Calculations on SmPd2Ga2 (I4/mmm) with DFT-r2SCAN yield a DOS within ~0.2 eV of E_F of 1.294 states/eV per atom, a spin polarisation in the vicinity of the Fermi level of 53.36 % and a maximum local spin moment of 5.373 Bohr magnetons.

With rev-vdW-DF2, we obtain for GeSc2SeTe3 (R3m) a DOS within ~0.2 eV of E_F of 0.932 states/eV per atom.

Calculations on anti-CdI2-type dititanium oxide (at 4 gigapascals) with DFT-PBEsol yield a DOS within ~0.2 eV of E_F of 0.353 states/eV per atom, an average v_F of 3.729 10⁵ m/s, an intraband plasma frequency ω_p (isotropic average) of 3.674 eV, a basal-plane Drude plasma energy ħω_p of 3.005 eV, a c-axis Drude plasma frequency of 4.737 eV and an orientationally averaged ρλ figure of merit of 16.09 10⁻¹⁶ Ω m².

Calculations on Zr4CN3 (Pm-3m) (-4.5% biaxial strain in the (001) plane) with rSCAN yield a DOS within ~0.2 eV of E_F of 0.253 states/eV per atom.

Calculations on Ti3Ir3GeSi2 (P-6) (+2% biaxial strain in the (0001) plane, other dimensions held) with rSCAN yield a DOS within ~0.2 eV of E_F of 0.759 states/eV per atom.

With DFT-PBEsol, we obtain for Hf2Ta2NbC5 (R-3m) a DOS within ~0.2 eV of E_F of 0.266 states/eV per atom.

With LDA+SOC, we obtain for molybdenum diboride (MoB2) (P6/mmm) (using the VB2 cell parameters) a DOS within ~0.2 eV of E_F of 0.406 states/eV per atom and an average v_F of 7.375 10⁵ m/s.

With AM05, we obtain for PdNi2 (Immm) (uniaxial [001] strain of +0.75%) a DOS within ~0.2 eV of E_F of 1.757 states/eV per atom, an average v_F of 2.245 10⁵ m/s, a spin polarisation in the vicinity of the Fermi level of -82.40 % and a maximum local spin moment of 0.749 Bohr magnetons.

With DFT-PBE, we obtain for CoCuAl (Imma) (at 4 GPa) a DOS within ~0.2 eV of E_F of 0.573 states/eV per atom, a spin polarisation in the vicinity of the Fermi level of -26.25 % and a maximum local spin moment of 0.934 Bohr magnetons.

With DFT-r2SCAN, we obtain for Ru3PtTiSi5 (P4mm) (using the Ru3PtNiSi5 cell parameters) a DOS within ~0.2 eV of E_F of 0.240 states/eV per atom.

Calculations on AgCu3Ni2Sn2 (Pm) with DFT-PBE yield a DOS within ~0.2 eV of E_F of 0.424 states/eV per atom.

Calculations on C15 TaV2 (Fd-3m) with DFT-PBE yield a DOS within ~0.2 eV of E_F of 1.348 states/eV per atom.

With DFT (LDA), we obtain for Au3CdSn (P3m1) a DOS within ~0.2 eV of E_F of 0.261 states/eV per atom.

With WC, we obtain for fluorite-type cobalt disilicide (Fm-3m) (ε_biax = +0.8% in the (001) plane) a DOS within ~0.2 eV of E_F of 0.343 states/eV per atom and an average v_F of 7.456 10⁵ m/s.

Calculations on AuCdSn2 (P-6m2) (+2.4% axial strain along [11-20] at fixed cross-section) with DFT-PBE yield a DOS within ~0.2 eV of E_F of 0.472 states/eV per atom, an E(ε) − E(0) of 3.051 meV per atom and a tension-positive uniaxial stress of 1.559 GPa.

With DFT-r2SCAN, we obtain for CaZn2 (P6/mmm) a DOS within ~0.2 eV of E_F of 0.624 states/eV per atom and an average v_F of 6.311 10⁵ m/s.

Calculations on hexagonal tungsten mononitride (P-6m2) (at 10 gigapascals) with DFT-PBE yield a DOS within ~0.2 eV of E_F of 0.500 states/eV per atom and an average v_F of 7.244 10⁵ m/s.

With DFT-PBE, we obtain for HfPdSe4 (P2/m) a DOS within ~0.2 eV of E_F of 0.229 states/eV per atom.

With DFT-PBE, we obtain for WSi (P-6m2) a DOS within ~0.2 eV of E_F of 0.332 states/eV per atom and an average v_F of 4.871 10⁵ m/s.

Calculations on LaMg2 (Fd-3m) (on the lattice of LaAl2) with DFT-PBEsol yield a DOS within ~0.2 eV of E_F of 0.647 states/eV per atom.

Calculations on rocksalt lutetium bismuthide (Fm-3m) (uniaxial [111] strain of +0.8%) with WC yield a DOS within ~0.2 eV of E_F of 0.151 states/eV per atom, an average v_F of 7.786 10⁵ m/s, an E(ε) − E(0) of 0.370 meV per atom and a tension-positive uniaxial stress of 0.510 GPa.

With DFT (LDA), we obtain for CoAl2 (Cmmm) a DOS within ~0.2 eV of E_F of 0.429 states/eV per atom.

With DFT-PBE, we obtain for layered perovskite Sr2MoO4 (I4/mmm) (-0.8% biaxial strain in the (100) plane) a DOS within ~0.2 eV of E_F of 0.359 states/eV per atom.

Calculations on CsCl-type iron monoaluminide with DFT (LDA) yield a DOS within ~0.2 eV of E_F of 1.013 states/eV per atom, an average v_F of 3.342 10⁵ m/s, a spin polarisation in the vicinity of the Fermi level of -73.09 % and a maximum local spin moment of 0.750 Bohr magnetons. Experimentally, FeAl (Pm-3m) has an ordered moment of 0 μB (for Fe).

With RPBE, we obtain for CuZnO2 (P3m1) a DOS within ~0.2 eV of E_F of 0.766 states/eV per atom and an average v_F of 1.895 10⁵ m/s.

Calculations on CaF2-type nickel disilicide with DFT-PBE yield a DOS within ~0.2 eV of E_F of 0.305 states/eV per atom and an average v_F of 6.850 10⁵ m/s.

With DFT-PBE, we obtain for CoPd2Au2Cu (Pm) (remark: doubtful) a DOS within ~0.2 eV of E_F of 0.864 states/eV per atom.

Calculations on TaRu (P4/mmm) (ε_biax = +2% in the (110) plane) with DFT-PBEsol yield a DOS within ~0.2 eV of E_F of 0.985 states/eV per atom, an average v_F of 5.039 10⁵ m/s, an E(ε) − E(0) of 10.67 meV per atom and a mean in-plane stress (negative in compression) of 5.561 GPa.

Calculations on a sheet of WReS3Se (+1.5% uniaxial strain in its plane, at right angles to a shortest lattice vector) with rev-vdW-DF2 yield a DOS within ~0.2 eV of E_F of 0.506 states/eV per atom.

Calculations on simple cubic silicon with AM05 yield a DOS within ~0.2 eV of E_F of 0.419 states/eV per atom and an average v_F of 13.23 10⁵ m/s.

Calculations on Ta3W2Ru5 (P4/mmm) with DFT-PBEsol yield a DOS within ~0.2 eV of E_F of 1.014 states/eV per atom.

With DFT-PBEsol, we obtain for Si4C3Ge (Amm2) (+2% uniaxial strain along [001]) a DOS within ~0.2 eV of E_F of 0.118 states/eV per atom, an E(ε) − E(0) of 3.047 meV per atom and a tension-positive uniaxial stress of 4.433 GPa.